Simulation summary

We ran HSE12s on the (101) tetragonal Au2In surface (space group No. 140) (13.6 Å thick film) (remark: doubtful) and found that its density of states within about 0.2 eV of the Fermi level is 0.279 states/eV per atom.
When a neutral Si-on-Ge antisite in hexagonal GeSi5 (space group No. 186) (supercell of 48 atoms) is calculated with r²SCAN, the calculated widest gap near the Fermi level is 0.561 eV and the calculated gap between filled and empty levels is 0.561 eV.
We ran r²SCAN+SOC on a neutral missing Sb atom in tetragonal Ca4GaSb (space group No. 123) (supercell of 24 atoms) and found that its density of states within about 0.4 eV of the Fermi level is 0.374 states/eV per atom.
We ran r²SCAN on the (101) tetragonal Ca5Ag surface (space group No. 123) (11.0 Å thick film) and found that its surface energy is 0.64 J/m2.
When a 2D slab of MnSnS4 is calculated with HSE06, the ionization energy is 6.85 eV.
When substitutional Ag on the Pt site in tetragonal FePt2Ni9 (space group No. 123) (1-in-8 replacement) is calculated with r²SCAN, the density of states within about 0.4 eV of the Fermi level is 0.877 states/eV per atom, the spin polarisation near the Fermi level is -65.17 %, the net spin moment of the cell is 42.2 μB and the largest spin moment on one atom is 3.193 μB.
We ran r²SCAN on the (001) orthorhombic NbMoSi surface (space group No. 62) (4.0 Å thick film) and found that its surface energy is 2.59 J/m2.
When orthorhombic cobalt monoboride (space group No. 63) is calculated with HSE06, the density of states within about 0.4 eV of the Fermi level is 0.184 states/eV per atom.
When the (001) tetragonal YAgS2 surface (space group No. 113) (4.1 Å thick film) is calculated with optB86b-vdW, the electron affinity is 3.74 eV.
We ran rev-vdW-DF2 on tetragonal TiHfNbC3 (space group No. 107) (remark: doubtful: it includes the strain energy of another functional's geometry) and found that its formation energy is -0.92 eV/atom.
When the (110) orthorhombic WSnS3Se surface (space group No. 44) (5.1 Å thick film) is calculated with r²SCAN+SOC, the surface energy is 0.24 J/m2.
We ran r²SCAN+rVV10 on alpha-chromium metal and found that its density of states within about 0.4 eV of the Fermi level is 0.689 states/eV per atom.
We ran OFR2 on the (100) tetragonal ZrNi2Si2 surface (space group No. 129) (5.7 Å thick film) (remark: doubtful: it includes the strain energy of another functional's geometry) and found that its surface energy is 2.08 J/m2.
We ran HSE06 on the (10-10) rhombohedral RbAgF2 surface (space group No. 166) (5.9 Å thick film) and found that its calculated smallest direct gap is 3.530 eV.
We ran PET-OMat-S (machine-learned potential) on Lu4HfN4 (space group I4/m) and found that its volume is 14.6 Å³/atom.
When substitutional Ag on the Mg site in hexagonal MgTa3B8 (space group No. 191) (1-in-4 replacement) is calculated with r²SCAN+SOC, the density of states within about 0.4 eV of the Fermi level is 0.244 states/eV per atom.
We ran HSE12s on the (0001) rhombohedral Au2AgZn4 surface (space group No. 166) (20.7 Å thick film) (remark: doubtful: it includes the strain energy of another functional's geometry) and found that its surface energy is 0.84 J/m2.
We ran PBEsol on orthorhombic Sc2SbSe (space group No. 59) and found that its volume is 22.6 Å³/atom.
When monoclinic In5GaAsPSb4 (space group No. 8) is calculated with M06-SX, the calculated band gap is 0.18 eV.
When triclinic Cu3AgHg2Si2S8 (space group No. 1) is calculated with HSE06, the volume is 20.2 Å³/atom.
We ran N12 on substitutional In on the Ga site in hexagonal Hf2GaC (space group No. 194) (1-in-8 replacement) and found that its density of states within about 0.4 eV of the Fermi level is 0.314 states/eV per atom.
When the (110) surface of TiTaNbIr (space group F-43m) (8.9 Å film) is calculated with MS-B86bl (remark: doubtful: it includes the strain energy of another functional's geometry), the surface energy is 2.54 J/m2.
When NbNi4Al5 (space group P4/mmm) is calculated with r²SCAN+rVV10, the volume is 12.6 Å³/atom.
We ran rVV10 on substitutional Se on the vanadium site (4-fold site) in beta-vanadia (1-in-8 replacement) and found that its calculated widest gap near the Fermi level is 0.505 eV and its calculated gap between filled and empty levels is 0.092 eV. In experiments on undoped V2O5 (Pmmn), the band gap is 2.2 eV (indirect).
We ran r²SCAN on tetragonal CuCd2GaTe4 (space group No. 121) and found that its mean electron effective mass is 0.08 m_e.
When Se substituting for C in Cr4AuGaC2 (space group P-6m2) (1 in 8) is calculated with r²SCAN (remark: doubtful: the cells may be in different spin or electronic states, so their differences needn't come from the stated change), the density of states within about 0.4 eV of the Fermi level is 0.597 states/eV per atom.
When Cd substituting for Ga (4-fold site) in MgZnGa4O8 (space group R3m) (1 in 16) is calculated with LDA (remark: doubtful), the net spin moment of the cell is 0.366 μB and the largest spin moment on one atom is 0.013 μB.
When substitutional P on the S site (site 3 of 5) in a sheet of ordered Hf0.6Ti0.4S2 (1-in-20 replacement) is calculated with PBEsol (remark: doubtful), the work function is 6.13 eV.
We ran PET-OMat-S (machine-learned potential) on monoclinic Ca2AgPdZn (space group No. 15) and found that its volume is 23.0 Å³/atom.
When a 2D slab of orthorhombic bismuth(III) telluride (space group No. 62) (1 monolayer) is calculated with HSE06+D3, the calculated band gap is 1.54 eV. In the lab, Bi2Te3 (rhombohedral tetradymite, R-3m) shows a band gap of 0.14 eV (film, 10 layers, 300 K, ARPES).
When tetragonal Ga2SnTe (space group No. 122) is calculated with HLE16, the calculated band gap is 0.00 eV.
When As substituting for Al in chalcopyrite CuAlS2 (space group I-42d) (1 in 8) is calculated with r²SCAN, the lattice constant a is 5.318 Å, the lattice constant c is 10.57 Å, the mean distance from the doped site to its 4 nearest neighbours is 2.470 Å and the change in volume per atom is 1.795 %.